With r²SCAN, we obtain for a neutral Hf vacancy in Ba2Cu2HfS5 (C2/m) a change of the net moment by a vacancy of 2.39 μB.
With r²SCAN, we obtain for BiInNb6(201) surface (Pm-3, no. 200) a surface energy of 1.86 J/m2.
With r2SCAN+rVV10, we obtain for tin tetraiodide (P21/c, no. 14) a volume of 45.0 Å³/atom. In the lab, SnI4 (Pa-3) shows a volume of 46.07 Å³/atom (diffraction).
Calculations on the (010) surface of BaSr3Hf4O12 (Pm) with r²SCAN yield a surface energy of 1.23 J/m2.
With learned potential, on a structure that it relaxed and DFT didn't, we obtain for NiCo4Zr5(110) surface (P4/mmm, no. 123) (slab: large) an adsorption energy of O by a learned potential, on a structure that it relaxed and DFT didn't of -2.64 eV.
Calculations on ZnPr2BaS5 (I4/mcm, no. 140) with r²SCAN yield an energy of formation of -2.10 eV/atom.
Calculations on Al32Sb16P15N (I-4) with HSEsol yield a computed band gap with spin-orbit coupling of 1.48 eV, a density of 3.62 g/cm³ and an energy above competing phases of 64 meV/atom.
Calculations on Ta on Mo's site in AgMoO2(PO4) (P21/c) with the study of a defect (r2SCAN, along one configuration coordinate) yield a width of the defect's emission band at half its height, at 300 K of 0.58 eV and a defect's Huang-Rhys factor of 13.2.
With r²SCAN, we obtain for CuPt-ordered In0.5Ga0.5P(01-15) surface (R3m, no. 160) (remark: may be polar) a surface energy of 1.00 J/m2.
With r²SCAN, we obtain for Sn4In7Cd4CrAs16(101) surface (I-4, no. 82) a surface energy of 0.64 J/m2.
Calculations on Bi2WO10Te2 (C2/c, no. 15) with HSE yield a computed least direct gap of 4.03 eV.
With RPBE, we obtain for Mg10SrLi2 (Fmmm, no. 69) an adsorption energy of H by RPBE of -0.26 eV.
Calculations on a C_{i} center in CoFe6Mn (R-3m, no. 166) with r²SCAN yield a binding energy of one added C atom of -0.51 eV, a volume that one added C atom takes up of 3.7 Å³ and a change of the cell's net moment with one C atom added of -1.82 μB.
Calculations on HfMgN2 (I41/amd, no. 141) with HSEsol yield a computed band gap of 1.67 eV.
Calculations on Pt2Te (P63/mmc) with r²SCAN yield a density of 14.65 g/cm³, an energy above competing phases of 65 meV/atom, a cohesive energy of 4.73 eV/atom and a states at Fermi level of 0.50 per eV per atom.
With r2SCAN+U, we obtain for V2NbO6 (P1, no. 1) a density of 4.69 g/cm³ and an energy above competing phases of 69 meV/atom.
With r²SCAN, we obtain for Mn3WB4 (Pm, no. 6) a bulk modulus of 255 GPa.
With r2SCAN+rVV10, we obtain for BiP5 (P21/m) a density of 4.64 g/cm³, a cohesive energy of 3.36 eV/atom and a states at Fermi level of 0.03 per eV per atom.
Calculations on AuNb2Ta(010) surface (Cmmm, no. 65) with r²SCAN yield a work function of 4.45 eV.
Calculations on PbBiVO5 (C2/m) with HSE yield a computed least direct gap of 3.92 eV and a computed band gap with spin-orbit coupling of 3.48 eV.
With r²SCAN, we obtain for Al3Fe5Ge2 (Cmcm, no. 63) a largest atomic moment of 2.52 μB, a magnetisation of 0.00 T, a size of the spin polarisation at Fermi level of 0.00 % and a lead of parallel spins over the best other order of -17 meV per magnetic atom.
Calculations on La2O2(O2) (C2/m) with HSE yield a computed band gap of 5.18 eV.
With the study of doping limits (r2SCAN, against HSE06's band edges), we obtain for AlInCu2Se4 (I-4, no. 82) a n-type doping limit below the conduction-band bottom of 0.38 eV and a p-type doping limit above the valence-band top of -0.13 eV.
Calculations on Mg2ZnS3 (Cmc21) with r2SCAN+rVV10, without spin-orbit coupling, over all directions yield a mean electron mass of 0.26 m_e.